Calculated properties

According to DFT (PBE), ordered Ge₀.₅Sn₀.₅O₂ (Cmmm) has a volume of 11.1 Å³/atom. According to MEAM (force field), hcp Ni has a volume of 10.9 Å³/atom. Experiment gives Ni (Fm-3m) a volume of 10.94 Å³/atom (diffraction). At the DFT (LDA) level, Al4PAs2Sb (Pm) (+2.4% uniaxial strain along [001]) shows a volume of 23.4 Å³/atom. At the DFT (r2SCAN) level, Y2PtZn (P4/mmm) (-0.5% biaxial strain in the (001) plane) shows a volume of 21.8 Å³/atom. According to DFT (r2SCAN), La₂LuAl₃O₉ (P3̄m1) has a volume of 10.5 Å³/atom. According to MACE-MPA-0 (machine-learned potential), ZrVCSi (R3m) has a volume of 13.8 Å³/atom. At the DFT (PBEsol) level, NbSi₂C₃ (I4̄m2) shows a volume of 11.6 Å³/atom. According to MACE-MPA-0 (machine-learned potential), CoVO4 (Cmmm) (-1% biaxial strain in the (100) plane) has a volume of 10.1 Å³/atom. According to DFT (PBEsol), YAlZrO5 (Amm2) (at 6 GPa) has a volume of 12.8 Å³/atom. At the PBE+D3(BJ) level, ordered WSe₁.₅Te₀.₅ (P3m1) shows a volume of 20.9 Å³/atom. At the PBE+SOC level, PbMoO₃ (Pm3̄m) (at 20 GPa) shows a volume of 11.9 Å³/atom. At the PET-OMat-S (machine-learned potential) level, HfSi₂O₆ (C222) shows a volume of 17.2 Å³/atom. At the DFT (r2SCAN) level, Pb₃ZrTi₂O₉ (Pm) (-1.5% uniaxial strain along [010]) shows a volume of 13.6 Å³/atom. At the DFT (r2SCAN) level, A15 Nb3Al (Pm-3n) (-0.5% biaxial strain in the (110) plane) shows a volume of 17.4 Å³/atom. At the DFT (PBEsol) level, MgSnN₂ (P3m1) shows a volume of 14.0 Å³/atom. At the WC level, cubic perovskite PbSnO₃ shows a volume of 13.8 Å³/atom. In experiments on PbSnO3 (Fd-3m), the volume is 15.39 Å³/atom (diffraction). At the DFT (PBE) level, AlSb (Pa3̄) shows a volume of 27.8 Å³/atom. Experimentally, AlSb (F-43m) has a volume of 28.86 Å³/atom (diffraction). At the rev-vdW-DF2 level, In₂VPO₈ (Amm2) (+2.4% biaxial strain in the (001) plane) shows a volume of 13.4 Å³/atom. At the PET-MAD-S 1.6 (machine-learned potential) level, Ni3Cu3Sn2 (Pm) (-1% uniaxial strain along [100]) shows a volume of 13.1 Å³/atom. At the DFT (PBEsol) level, Hf₄N₃ (I4/mmm) shows a volume of 13.0 Å³/atom. According to PET-OMAD-S (machine-learned potential), GaAl₃AsSb₃ (Cm) has a volume of 27.4 Å³/atom. At the PBE+U level, Cu₂MnAlO₅ (P6₃/mmc) shows a volume of 10.8 Å³/atom. At the PET-OMat-S (machine-learned potential) level, Sn3Si5 (Cm) (-3.6% uniaxial strain along [100]) shows a volume of 25.0 Å³/atom. According to revPBE, rock-salt HfN (Fm-3m) has a volume of 11.9 Å³/atom. When it is measured, the volume is 11.53 Å³/atom (diffraction). According to DFT (LDA), ordered Hg₀.₅Zn₀.₅S (P3m1) has a volume of 21.5 Å³/atom. At the LAK level, Mg₃Ag₂Se₄ (P4̄3m) shows a volume of 26.3 Å³/atom. According to SevenNet-l3i5 (machine-learned potential), CdCu2O3 (P3m1) (-1.6% biaxial strain in the (0001) plane) has a volume of 13.2 Å³/atom. At the DFT (LDA) level, cubic SrHfO₃ (Pm3̄m) (at 6 GPa) shows a volume of 13.0 Å³/atom. At the PET-OMAD-S (machine-learned potential) level, n = 2 Ruddlesden–Popper Sr₃Ti₂O₇ (-2% biaxial strain in the (001) plane) shows a volume of 12.4 Å³/atom. Experiment gives unstrained Sr3Ti2O7 (I4/mmm) a volume of 12.92 Å³/atom (diffraction). At the PET-MAD-S 1.6 (machine-learned potential) level, ordered W₀.₅Mo₀.₅O₃ (P4/nmm) shows a volume of 14.1 Å³/atom. According to DFT (r2SCAN), In₄TeSe₂S (Fmm2) (-3% biaxial strain in the (001) plane) has a volume of 28.1 Å³/atom. At the DFT (PBEsol) level, ordered Sn₀.₅Si₀.₁₂₅Ge₀.₃₇₅ (Cm) shows a volume of 28.1 Å³/atom.